formula & space group & system & theory & V/N [A^3/atom] & experimental value \\
\hline
CaGaN & P4/nmm & - & MS-B86bl & 16.5 & volume 16.05 Å³/atom (diffraction) \\
BiSeO & I4/mmm & under 4 GPa & DFT (PBEsol) & 19.3 & - \\
WZrS$_{2}$Se$_{2}$ & P3m1 & biaxially strained by -0.8% in the (0001) plane & r²SCAN+rVV10 & 21.2 & - \\
CdC$_{2}$N$_{2}$Se$_{2}$ & C2/c & - & PET-OMat-S (machine-learned potential) & 24.1 & - \\
Mg$_{6}$SnPbNF & F-43m & - & HSE06 hybrid DFT & 17.6 & - \\
BaInGaTe4 & P-42m & - & DFT (PBEsol) & 35.0 & - \\
Ga3AlSeTe2S3 & Cm & - & DFT (PBEsol) & 25.2 & - \\
BeAl$_{2}$Te$_{3}$Se & P1 & +3% strain applied along the [100] axis & DFT (PBEsol) & 26.9 & - \\